Bi6WO12 in R-3, +3% shear strain between [1-100] and [11-20] by B1WC → computed E_g 3.39 eV
YRh2B2C in Fmmm by hybrid DFT (HSE06) → atomic volume 12.1 Å3/atom
SrCaMgPAs in Cmc2_1, no. 36, at 1.5 GPa by MACE-MPA-0 (machine-learned potential) (remark: without LO-TO splitting) → ω_max(Γ) 314 cm^-1
La2AgCu in Amm2, no. 38 by PET-OMat-S (machine-learned potential) → E_form -0.20 eV atom⁻¹
L21 FeCo2Ga, under uniaxial strain of -1.5% in the [111] direction by hybrid DFT (HSE06) → atomic volume 11.9 Å3/atom [observed: unstrained FeCo2Ga (Fm-3m): volume = 11.80 Å³/atom (diffraction)]
Na2TlInBr4 in P2/m, no. 10, under uniaxial strain of -3% in the [100] direction by DFT (r2SCAN) → lowest zone-centre optic mode frequency (negative when imaginary) 23.89 cm^-1
BaTlSe6I in P-6m2 by hybrid DFT (HSE06) → atomic volume 36.8 Å3/atom
CsSnFBr2 in P2_1/m, no. 11, at 1.5 GPa by DFT (r2SCAN) → atomic volume 29.5 Å3/atom
Ba2LaNbO6 in I4/m, +1.6% uniaxial strain along [100], other dimensions held by PET-OMAD-S (machine-learned potential) (remark: without LO-TO splitting) → ω_max(Γ) 726 cm^-1
ZrHf2B6 in P6/mmm by WC → computed E_g 0.00 eV
Sn2ZrS4Se2 in P3m1, no. 156 by vdW-DF-cx → CBM effective mass 0.50 mₑ
Zr2W in C2/m, no. 12, in the Ti2W lattice by DFT (LDA) → density of states N(E) averaged over approximately E_F ± 0.2 eV 1.114 states/eV per atom
AgIn5S4Se4 in P-42m, no. 111 by DD-r2SCANH → computed E_g 1.50 eV
Cd2HgZnSe4 in Cm by hybrid DFT (HSE06) (remark: without LO-TO splitting) → ω_max(Γ) 202 cm^-1
Sr4SnTe5 in I4/mmm, no. 139, under uniaxial strain of -0.75% in the [001] direction by DD-RSH-CAM → computed smallest direct gap 1.220 eV
GaBNP in Pmc21 by DFT (LDA) → E_form -0.47 eV atom⁻¹
RuIrCuAl3 in P2/m, no. 10 by DFT (PBEsol) → density of states N(E) averaged over approximately E_F ± 0.2 eV 0.403 states/eV per atom, Voigt–Reuss–Hill shear modulus 72.40 GPa, modulus of elasticity (Hill average) 187.0 GPa, unscreened plasma energy averaged over polarisation directions 5.498 eV, product of resistivity and electron mean free path, averaged over directions 12.30 10⁻¹⁶ Ω m², Poisson's ratio (Voigt–Reuss–Hill average) 0.291
ZrTa2W3 in P4/mmm, no. 123, in the ZrTa2Nb3 lattice by hybrid DFT (HSE06) → computed E_g 0.00 eV
Ag3AlGa2S6 in P31m, no. 157 by DFT (PBEsol) → atomic volume 18.2 Å3/atom
CdVO3 in Cmcm, no. 63 by DFT (PBEsol) → E_form -1.87 eV atom⁻¹
CaB2HfO6 in R-3c, -3.6% biaxial strain in the (0001) plane by DFT (r2SCAN) → static ε_r 11.0
V2Mn3 in Fmmm, no. 69 by hybrid DFT (HSE06) → atomic volume 11.3 Å3/atom
Li4HgP2 in R-3m by DFT (PBEsol) → atomic volume 18.6 Å3/atom
half-Heusler VRuSb in F-43m, no. 216 by GW (G0W0@PBEsol) → computed E_g 0.54 eV